First-principles data

CrSi2 (P4/mmm) / r2SCAN (remark: not the ground state) / c12 64.71 GPa / c13 100.7 GPa / c33 361.2 GPa / c44 134.1 GPa / largest atomic spin magnetic moment 1.946 μB / Poisson's ratio (Voigt–Reuss–Hill average) 0.218; vs experiment: CrSi2 (P6222): Poisson's ratio 0.16 (single crystal)
BaSr3Ce2O6 (C2) / HSE06 / largest atomic spin magnetic moment 0.983 μB
ZrPd2RuSi4 (Pm) / MACE-MPA-0 (machine-learned potential) (remark: without LO-TO splitting) / ω_max(Γ) 389 cm^-1
CaInSeS (R3m, #160) / r2SCAN / mean density of states in a window of roughly ±0.2 eV centred on E_F 0.726 states/eV per atom / average band velocity magnitude at E_F 2.266 10⁵ m/s
InGaWO6 (P-31c, #163) / vdW-DF-cx (remark: doubtful) / hole effective mass m_h* harmonically averaged over directions 2.009 m₀
V2Pt3S5Se5 (P3m1, #156) / rev-vdW-DF2 / atomic volume 19.5 Å^3/atom
Ba2Pd6GaAs (R-3m, #166), -1% axial strain in the [0001] direction / HSE06 / elastic strain energy 0.426 meV per atom / uniaxial stress σ (positive in tension) -0.587 GPa
AgNaIn2S4 (I-42m) / PBEsol / atomic volume 24.9 Å^3/atom
Ba2CdB2O6 (R-3m, #166) / WC / ΔH_f -2.49 eV per atom
FeMnNi3 (Cmcm, #63), at p = 5 GPa / PBEsol (remark: doubtful: it relaxed to a cell whose proportions differ from the given one's by over 8%) / mean density of states in a window of roughly ±0.2 eV centred on E_F 1.093 states/eV per atom / spin polarization P close to the Fermi level -1.40 % / largest atomic spin magnetic moment 2.539 μB
SnZrSSe3 (P2_1/m, #11) / PET-OMAD-S+D3(BJ) (machine-learned potential) / wavenumber of the lowest-lying optical phonon at the Brillouin zone centre (negative if imaginary) 40.48 cm^-1
NiAl4 (I4/m, #87) / PET-OMat-S (machine-learned potential) / ΔH_f -0.17 eV per atom
YCuO3 (Pbcm, #57) / r2SCANh / calculated direct band gap 2.367 eV
Ag4Sb (C2/m, #12) / optB86b-vdW (remark: doubtful: it includes the strain energy of another functional's geometry) / ΔH_f 0.04 eV per atom
Pb3O4 (Pbam, #55), +1% isotropic strain within the (001) plane / HSE06 / largest Pb–ligand distance in the first coordination shell 3.251 angstrom / lattice strain Δd/d_0 of the (001) planes -0.271 %
YAlO2S (P4mm, #99) / LAK / average electron effective mass 0.53 m₀